Simulation summary

| Compound | Space group | System | Method | Atomic volume [Å^3/atom] | expt. |
|---|---|---|---|---|---|
| CdSe | Fm-3m | - | PBEsol | 22.2 | CdSe (P63mc): volume 28.05 Å³/atom (diffraction) |
| C10H7Sb3 | P-1 | at 3 GPa | rVV10 | 12.6 | - |